Computed values

compound	space group	system	theory	remark	result	experiment
Hf3TiO8	I-42m	Y on Hf's site	the study of a defect (r²SCAN, along one configuration coordinate)	-	full width at half height of the defect luminescence band at room temperature 0.66 eV; Huang-Rhys factor of the defect 25.4	-
AsGePZn	Cc	-	r²SCAN+rVV10	-	ρ_calc 4.84 g/cm^3; E_compound − E_competing phases 3 meV atom⁻¹; cohesive energy of the solid 3.33 eV per atom	-
Al2VZn	I4/mmm	-	r²SCAN	-	ΔHf -0.20 eV per atom	-
Rb2AgVSe4	Fddd	-	G0W0 from r²SCAN (with r²SCAN's spin-orbit coupling added)	-	calculated min. direct gap (G0W0, incl. SOC) 2.42 eV; calculated Eg,dir − Eg (G0W0+SOC) 0.12 eV	-
Mo7Ti	P4/mmm	(100) face	r²SCAN	-	γ_surf 2.96 J/m²	-
Au2Al2Sn	P63/mmc	pH: 0	RPBE	-	electrode potential for hydrogen adsorption calculated with RPBE -0.54 V; RPBE-calculated H* electrosorption valency 1; RPBE electrosorption potential of OH 0.41 V; RPBE-calculated electrosorption valency of adsorbed OH -0.90	-
B2 AlPd	-	(110) face, slab: large	RPBE	-	adsorption energy of CO calculated with the RPBE functional -0.32 eV	-
CrIS	Pmmn	-	r²SCAN+rVV10	-	barrier height for layer gliding 4.67 meV Å⁻²	-
Se2Y3	R-3m	-	r²SCAN	-	V/N 26.6 Å³/atom	-
CuCd2GaSe4	I-42m	-	DD-RSH-CAM with spin-orbit coupling	-	calculated energy band gap 1.76 eV	-
AlAsS3Zn3	R3m	-	r²SCAN	-	shear modulus 38 GPa; Young's modulus (Y) 97 GPa	-
alpha-MoSi2	I4/mmm	(110) face	r²SCAN	-	work function φ 4.09 eV	MoSi2 (I4/mmm): work function 4.5 eV (approximate mid-value of reported values)
AgNaTe	Pnma	(013) face	r²SCAN+rVV10	-	γ_surf 0.48 J/m²	-
Au7Pd5	C2/m	(20-1) face	RPBE	-	γ_surf 0.86 J/m²	-
Ge3O2Sr7	Cmmm	-	r²SCAN	-	net magnetic moment μ 0.00 Bohr magnetons per atom	-
Y2ZnS4	Pnma	-	r²SCAN+rVV10	-	calculated energy band gap 2.72 eV	-
TlNiF6	R-3	-	r²SCAN+rVV10	-	ΔHf -1.96 eV per atom	-
NaLi6Au5	Immm	(101) surface	r²SCAN	-	γ_surf 0.60 J/m²	-
Cu2HgSe2SiTe2	C2	-	r²SCAN	-	ΔHf -0.24 eV per atom	-
CuNaS2	P21/c	-	r²SCAN+rVV10	-	V/N 19.6 Å³/atom	-
BaO5Pr2Zn	I4/mcm	-	HSE06	4f moments left out	net magnetic moment μ 0.00 Bohr magnetons per atom	-
Dy3Ni3Ga8	Immm	(123) surface, no spin	r²SCAN	-	γ_surf 1.34 J/m²	-
Cd2HgMg28O32Zn	I4/mmm	-	r²SCAN	-	electronic part of the relative permittivity at the r²SCAN level 3.31	-
CoDySn	Pnma	-	PBEsol	-	incompressibility 101 GPa	-
GeSe2Sr2Te2	P21/m	-	r²SCAN+rVV10	-	ρ_calc 5.11 g/cm^3; E_compound − E_competing phases 43 meV atom⁻¹; cohesive energy of the solid 3.96 eV per atom	-
Ag2CdO4Si	P1	spin polarization neglected	r²SCAN	-	V/N 13.5 Å³/atom	-
GaGe3Ti2	Amm2	(113) face	r²SCAN	on the second side of (113), next to Ge and Ti	dissociative adsorption barrier of gas-phase N2 (r2SCAN) 1.14 eV	-
Ca2O6PtTi	P21/c	-	r²SCAN	-	shear modulus 93 GPa; Young's modulus (Y) 239 GPa	-
MgMo2O7	P21/c	substitutional lithium impurity at the magnesium site	the study of a defect (r²SCAN, against HSE06's band edges, with one trapped carrier's self-interaction removed)	-	ΔHf of the defect at EF = E_VBM + Eg/2 in its most favorable growth limit 1.30 eV	-
Mo3Na2O16Te3	C2	-	G0W0 from r²SCAN	-	calculated G₀W₀ quasiparticle band gap 4.23 eV	band gap 2.95 eV
P-AuBr	-	-	HSE06	-	calculated energy band gap 2.54 eV	-
InS3Sc	P3m1	-	HSE06	-	calculated direct gap Eg^dir 2.38 eV; bandgap calculated with spin–orbit coupling (SOC) 2.35 eV	-